Calculated properties

r2SCAN meta-GGA run on Mn4Co4SiP3 [Pm] finished: enthalpy of formation = -0.6 eV atom⁻¹
r2SCAN meta-GGA run on ScInF6 [Imma] finished: volumetric mass density = 2.73 g cm⁻³, decomposition energy ΔEd (compound minus competing phases) = 24 meV per atom, cohesive energy (E_coh) = 4.97 eV atom⁻¹
r2SCAN meta-GGA run on CsTaSe3 [P63mc] finished: theoretical smallest direct gap = 0.29 eV
r2SCAN+rVV10 run on Hg2GeTe4 [I-4] finished: enthalpy of formation = -0.1 eV atom⁻¹
HSE06 hybrid DFT run on InTeI [P3m1] finished: theoretical energy gap = 1.8 eV
r2SCAN meta-GGA run on SrCdHf2O6 [Pmc21] finished: magnetization M = 0.0 μ_B/atom
r2SCAN+rVV10 run on AuCl [Cmme] finished: theoretical smallest direct gap = 2.26 eV
r2SCAN meta-GGA run on Li3Cu2SbO6 [C2/m] finished: enthalpy of formation = -1.6 eV atom⁻¹
r2SCAN meta-GGA run on RbBaLaWO6 [R3] finished: V/N = 16 A^3/atom
r2SCAN+rVV10 run on ZnBe2CrN4 [I-4] finished: enthalpy of formation = -0.7 eV atom⁻¹
r2SCAN meta-GGA run on Gd8O5N4H2 [R3m] (remark: the magnetic order is undecided) finished: magnetization M = 0.0 μ_B/atom
r2SCAN+rVV10 run on TlLuOS [P63mc] finished: V/N = 20 A^3/atom
r2SCAN+rVV10 run on Ag3CuF6 [R-3] finished: decomposition energy ΔEd (compound minus competing phases) = -12 meV per atom
r2SCAN meta-GGA run on K2HgTe4 [I-42d] finished: volumetric mass density = 4.72 g cm⁻³, decomposition energy ΔEd (compound minus competing phases) = 79 meV per atom, cohesive energy (E_coh) = 2.20 eV atom⁻¹
DFT (PBE) run on Mn2Fe7Co8B2 [Cmmm] finished: volumetric mass density = 8.02 g cm⁻³, decomposition energy ΔEd (compound minus competing phases) = 18 meV per atom, cohesive energy (E_coh) = 5.13 eV atom⁻¹, DOS at EF = 0.63 per eV per atom
rev-vdW-DF2 run on rhombohedral BiAlO3 finished: volumetric mass density = 8.44 g cm⁻³, decomposition energy ΔEd (compound minus competing phases) = 25 meV per atom [experimental value: density 8.201 g/cm³ (perovskite, from unit-cell volume)]
r2SCAN meta-GGA run on ZnCo3S4 [I-42m] finished: V/N = 18 A^3/atom
HSE06 hybrid DFT run on TlHg2SbTe4 [R-3m] finished: theoretical energy gap = 0.7 eV
DFT (PBE) run on Cs2SnP2 [Ibam] finished: V/N = 39 A^3/atom
DFT (PBE) run on MgAuGa [P63/mmc] finished: magnetization M = 0.0 μ_B/atom
r2SCAN meta-GGA run on K2IrTa2O9 [P-3m1] finished: enthalpy of formation = -2.2 eV atom⁻¹
r2SCAN+rVV10 run on Y8C4I5 [P2/m] finished: V/N = 25 A^3/atom
r2SCAN+rVV10 run on PdTe2I6 [P-1] finished: enthalpy of formation = -0.2 eV atom⁻¹
r2SCAN meta-GGA run on KTlH4 [I41/a] finished: V/N = 17 A^3/atom
r2SCAN+U run on Ca2CoTaO6 [P21/m] finished: V/N = 12 A^3/atom
r2SCAN meta-GGA run on γ-TeO2 [P212121] finished: volumetric mass density = 5.57 g cm⁻³, decomposition energy ΔEd (compound minus competing phases) = -64 meV per atom, cohesive energy (E_coh) = 3.71 eV atom⁻¹ [experimental value: TeO2 (P41212): cohesive energy 3.57 eV per atom (heats of formation); TeO2 (tetragonal, P41212): density 6.018 g/cm³ (298 K, X-ray density)]
DFT (PBE) run on HfGeTe [P4/nmm], nonmagnetic calculation finished: V/N = 24 A^3/atom [experimental value: HfGeTe (P4/nmm): volume 21.22 Å³/atom (diffraction)]
r2SCAN meta-GGA run on Si2B2O7 [C2] finished: theoretical energy gap = 7.1 eV
DD-r2SCANH with spin-orbit coupling run on Lu2TeO6 [P2/c] finished: theoretical energy gap = 5.2 eV
r2SCAN meta-GGA run on YPtSb [F-43m] finished: volumetric mass density = 9.44 g cm⁻³, decomposition energy ΔEd (compound minus competing phases) = -182 meV per atom, cohesive energy (E_coh) = 5.47 eV atom⁻¹
r2SCAN meta-GGA run on LiBaMg3 [C2] finished: volumetric mass density = 2.41 g cm⁻³, cohesive energy (E_coh) = 1.80 eV atom⁻¹, DOS at EF = 0.746 per eV per atom
HSE06 hybrid DFT run on Pb2SI2 [P-4m2] finished: theoretical smallest direct gap = 2.62 eV